DFT results

tetragonal Bi₂Pd was studied in PBEsol+DMFT, where its maximum PM-phase persistent d-shell moment equals 0.016 μB, its maximum short-time (τ = 0) d-shell moment equals 0.688 μB and its QP mass enhancement equals 1.008.

rhombohedral Au₃In₄ (R-3m) was studied in MACE-MPA-0 (machine-learned potential), where its elastic tensor component C44 equals 8.16 GPa, its Poisson's ratio ν_H in the Hill approximation equals 0.426, its polycrystalline longitudinal elastic wave velocity v_l equals 2.218 km/s, its transverse sound velocity v_t of the polycrystalline aggregate equals 0.795 km/s and its Debye temperature Θ_D from the average sound velocity equals 93.63 K.

tetragonal Cu₆NZn₂ (P4/mmm) was studied in SevenNet-0 (machine-learned potential), where its bulk modulus B equals 109 GPa.

Within DFT (r2SCAN), tetragonal La₂N₂Ni (I4/mmm) is found to have an enthalpy of formation of -1.3 eV atom⁻¹.

tetragonal KLiNaTe₄V (I-4) was studied in r²SCAN+D3(BJ), where its wavenumber of the lowest-lying optical phonon at the Brillouin zone centre (negative if imaginary) equals 34.16 cm⁻¹.

Within DFT-LDA, rhombohedral Mo₃NiSe₈ (R-3) is found to have an average DOS within approximately ±0.4 eV of the Fermi level of 0.796 states/eV per atom, a DOS spin polarization near E_F of -6.20 % and a maximum local spin moment of 1.033 μB.

Within PBEsol0, orthorhombic O₇Sc₃Ta (C222₁) is found to have an average volume per atom of 11 Å³ per atom.

gray Se (at 6 GPa) was studied in DFT-LDA (remark: doubtful: the gap is so narrow that the bands may be crossed or inverted), where its calculated smallest valence-to-conduction band gap at the same k-point equals 0.141 eV. In experiments on Se (P3221) at ambient pressure, the smallest direct gap is 1.95 eV (at an unstated temperature).

monoclinic AsLuO₆Sr₂ (C2/m) was studied in DFT (PBEsol) (remark: doubtful), where its average electron effective mass equals 0.40 m0.

Within DFT-LDA, rhombohedral Sc₂Se₂Te (R-3m) is found to have a bulk modulus B of 36 GPa.

tetragonal ordered Si₀.₅Ge₀.₅ (P4₃22) (uniaxial strain ∥ [001]: -1.2%) was studied in hybrid DFT (HSE06), where its calculated band gap equals 0.8 eV. Experimentally, Si0.5Ge0.5 (alloy, amorphous) has an optical gap of 1.43 eV (film, hydrogenated a-Si,Ge:H, about 50 at.% Ge, magnetron sputtered, Tauc plot).

Within optPBE-vdW, monoclinic As₄Ba₄InTl₃ (Cm) is found to have an average volume per atom of 35 Å³ per atom.

ZnCd4In2S8 (I-4m2) was studied in DFT (PBEsol) (remark: doubtful), where its static dielectric constant κ equals 10.

Within DFT (r2SCAN), rhombohedral Ag₂HfO₆W (R-3) is found to have an average electron effective mass of 0.52 m0.

Within DFT (r2SCAN), orthorhombic AgCa (Cmcm) (with the lattice vectors of YAg) is found to have a wavenumber of the lowest-lying optical phonon at the Brillouin zone centre (negative if imaginary) of 83.36 cm⁻¹.

Within SOGGA, tetragonal CrMgO₂ (P4/mmm) (remark: not the ground state) is found to have an average volume per atom of 10 Å³ per atom.

Within AM05, trigonal Mg₃Se₄Te₂Zn₃ (P3m1) is found to have a directional harmonic mean hole mass ⟨1/m_h*⟩⁻¹ of 0.297 m0.

hexagonal Be₂Ta (P6/mmm) was studied in hybrid DFT (HSE06), where its average volume per atom equals 11 Å³ per atom.

Within rVV10, monoclinic Pt₃S₄Te₂ (C2/m) is found to have a Debye temperature Θ_D from the average sound velocity of 210.1 K.

Within DFT-LDA, orthorhombic CaO₆Pb₂Pt (Cmmm) (at 5 GPa) (remark: doubtful) is found to have an average DOS within approximately ±0.2 eV of the Fermi level of 0.214 states/eV per atom.

monoclinic HgPbS₂ (Cm) was studied in DD-RSH-CAM, where its calculated smallest valence-to-conduction band gap at the same k-point equals 2.163 eV.

Within HSE12, monoclinic ordered Cd₀.₅Hg₀.₅S₀.₅Te₀.₅ (Cm) is found to have an average electron effective mass of 0.09 m0.

Within DFT-LDA, SrIrRhO6 (P312) is found to have an average DOS within approximately ±0.2 eV of the Fermi level of 0.945 states/eV per atom and a maximum local spin moment of 0.001 μB.

monoclinic AlInMgS₂Se₂ (C2) was studied in DFT (PBEsol), where its enthalpy of formation equals -0.9 eV atom⁻¹.

half-Heusler GeNiZr (F-43m) ((001)-plane biaxial strain: -1.5%) was studied in DFT (r2SCAN), where its strain energy equals 7.342 meV per atom and its mean biaxial stress (tension positive) equals -4.709 GPa.

Within DFT (PBEsol), cubic Mg₃Si₂Sr (Pn-3m) is found to have an enthalpy of formation of 0.0 eV atom⁻¹.

rhombohedral AuIrS₂ (R-3m) (uniaxial strain ∥ [0001]: +2%) was studied in RS-DDH, where its calculated smallest valence-to-conduction band gap at the same k-point equals 1.980 eV.

Within DFT (PBEsol), tetragonal PScTi (P4/nmm) is found to have a ρ(300 K) of 36 uOhm cm.

Mg2MoWSe8 (C2) was studied in r²SCAN+rVV10, where its calculated density equals 5.385 g/cm³, its mean nearest-neighbour distance equals 2.444 Å, its a equals 7.423 Å, its unit-cell edge length b equals 15.61 Å, its c-axis lattice parameter equals 6.227 Å and its conventional-cell β equals 124.8 °.

rhombohedral BSeTiZr (R3m) was studied in PBEsol+DMFT, where its calculated band gap equals 0.0 eV.

Within PET-OMAD-S (machine-learned potential), tetragonal AlGa₂N₃ (I-4m2) (uniaxial strain ∥ [110]: +0.8%) is found to have a mean phonon thermal conductivity κ_ph at a temperature of 300 K of 100.1 W/m·K, a κ_L perpendicular to c at 300 K of 112.5 W/m·K and an isotopically pure lattice thermal conductivity κ_pure at 300 K, averaged over x, y and z of 108.3 W/m·K.

tetragonal ordered PdS₀.₅Se₀.₅ (P-4m2) was studied in DFT-LDA, where its wavenumber of the lowest-lying optical phonon at the Brillouin zone centre (negative if imaginary) equals 101.2 cm⁻¹.